First-principles data

DFT-HSE06 predicts that In$_3$AlSb$_3$As [Pm, monoclinic] (remark: doubtful: the step to a band edge, which was taken from another method's bands, may not hold here) has a calculated band gap of 0.00 eV.

RPBE gives ordered Hf$_{0.5}$Zr$_{0.5}$O$_2$ [P2$_1$/c, monoclinic] an energy relative to the P21 structure of 23.06 meV/atom.

PET-OMat-S (machine-learned potential) gives dilead molybdate (Pb$_2$MoO$_5$) [C2/m, monoclinic] (-2% uniaxial deformation along [010]) an energy relative to the unstrained cell of 1.227 meV/atom and a uniaxial stress, positive in tension of -1.058 GPa.

SevenNet-0 (machine-learned potential) gives Ca$_3$MgO$_4$ [P4/mmm, tetragonal] an elastic constant C44 of 72.15 GPa, a Poisson's ratio (Hill average) of 0.234, a longitudinal speed of sound in a polycrystal of 7.830 km/s, a transverse speed of sound in a polycrystal of 4.615 km/s and an elastic Debye temperature of 644.6 K.

RPBE gives Si3GeSn2 [Imm2] (+1% biaxial strain in the (001) plane) (remark: doubtful) a density of states within about 0.2 eV of the Fermi level of 0.053 states/eV per atom.

DFT-PBE gives Cd$_4$HgSe$_2$Te$_3$ [Imm2, orthorhombic] ((100)-plane biaxial strain: -1%) (remark: doubtful: the gap is so narrow that the bands may be crossed or inverted) a calculated smallest direct gap of 0.081 eV.

PBE+U predicts that Sr5V3Mn2O15 [P-3m1] has a volume of 12.6 Å³/atom.

DFT-PBEsol predicts that w-boron nitride [P6$_3$mc, hexagonal] (+2% uniaxial deformation along [1$\bar{1}$00]) has a calculated smallest direct gap of 7.854 eV. In experiments on BN (hexagonal (layered), P63/mmc), the smallest direct gap is 6.42 eV (film, 300 K, photocurrent excitation spectroscopy).

r2SCAN+rVV10 gives B2 MgAu [Pm-3m] a density of states within about 0.2 eV of the Fermi level of 0.256 states/eV per atom and a mean Fermi velocity of 13.66 10⁵ m/s.

DFT-PBE predicts that an ultrathin sheet of chromium(III) chloride (CrCl$_3$) (+3% equibiaxial in-plane strain) has a net magnetic moment of 0.75 μB/atom.

MEAM (force field) gives CoCu [Pm$\bar{3}$m, cubic] a bulk modulus of 156 GPa.

PBE+D3(BJ) gives ordered Ga$_{0.625}$Al$_{0.375}$Se [P3m1, trigonal] ((0001)-plane biaxial strain: -2%) (remark: without LO-TO splitting) a highest zone-center phonon frequency of 424 cm-1.

DFT (LDA) predicts that As$_2$O$_2$BrI [P4mm, tetragonal] has a calculated smallest direct gap of 1.133 eV.

PET-OMat-S (machine-learned potential) predicts that kappa-Fe$_3$AlC [Pm$\bar{3}$m, cubic] has a volume of 10.4 Å³/atom.

DFT (LDA) gives vanadium(III) oxyfluoride (VOF) [P2$_1$/c, monoclinic] a formation energy of -2.70 eV/atom.

DFT-r2SCAN predicts that FeVBO4 [Pnma] has a net magnetic moment of 0.29 μB/atom.

HSEsol predicts that rutile hafnia (+1.2% uniaxial deformation along [100]) has a calculated band gap of 5.50 eV. In the lab, unstrained HfO2 (phase not stated) shows a band gap of 5.9 eV.

DFT-PBE predicts that cochromite (cobalt chromite) has a net magnetic moment of 0.43 μB/atom. Experiment gives it a saturation moment per atom of 0.0257 μB (spinel, 0 K).

DFT-r2SCAN gives ordered AlP$_{0.5}$As$_{0.5}$ [Ima2, orthorhombic] (remark: doubtful: it includes the strain energy of another functional's geometry) an energy relative to the P-4m2 order of 0.788 meV/atom.

AM05 gives ordered Si$_{0.5}$Ge$_{0.5}$ [Pmma, orthorhombic] ((010)-plane biaxial strain: -2%) a lowest optical phonon at the zone centre (negative if imaginary) of 89.90 cm⁻¹.

DFT-PBEsol gives K$_2$Li$_8$TaNbO$_{10}$ [P1, triclinic] a formation energy of -2.33 eV/atom.

PET-OMAD-S (machine-learned potential) gives HfNbSi$_2$O$_8$ [P2, monoclinic] (-2.4% uniaxial deformation along [100]) a volume of 10.6 Å³/atom.

DFT-PBE predicts that InGaPAs [P$\bar{4}$m2, tetragonal] (-3.6% (110) biaxial strain, out-of-plane dimension fixed) has an energy relative to the unstrained cell of 30.39 meV/atom and a mean in-plane stress, positive in tension of -5.864 GPa.

PBE+D3+SOC predicts that Mg$_2$PI [P3m1, trigonal] has a calculated smallest direct gap of 2.131 eV.

rev-vdW-DF2 predicts that AgAuSe [Cmme] (remark: doubtful: it includes the strain energy of another functional's geometry) has a formation energy of 0.15 eV/atom.

DFT-HSE06 gives TiGe [F$\bar{4}$3m, cubic] a calculated band gap of 0.57 eV.

PET-OMat-S (machine-learned potential) predicts that NbCoCu [Imma, orthorhombic] ((001)-plane biaxial strain: +1.6%) has an energy relative to the unstrained cell of 5.364 meV/atom and a mean in-plane stress, positive in tension of 3.907 GPa.

PBE+D3(BJ) gives 1T-SnSSe a calculated band gap of 0.75 eV. When SnSSe (alloy, P-3m1) is measured, the band gap is 1.59 eV (nanostructure, diffuse reflectance).

AM05+U gives lithium chromium oxide (LiCrO$_2$) [C2/m, monoclinic] a calculated band gap of 3.16 eV.

DFT-PBEsol gives MgTe [P63mc] (+3% uniaxial strain along [11-20], other dimensions held) (remark: without LO-TO splitting) a highest zone-center phonon frequency of 267 cm-1.

DFT-PBEsol predicts that Cs$_2$PtC$_2$ [P$\bar{3}$m1, trigonal] (ε = +4.5% along [0001], all other strain components zero) (remark: without LO-TO splitting) has a highest zone-center phonon frequency of 1691 cm-1. In the lab, unstrained Cs2PtC2 (P-3m1) shows a highest zone-centre phonon of 1835 cm⁻¹ (powder, Raman).

PW91 predicts that K$_2$NiAs$_2$ [Cmcm, orthorhombic] (remark: doubtful: it includes the strain energy of another functional's geometry) has a formation energy of -0.41 eV/atom.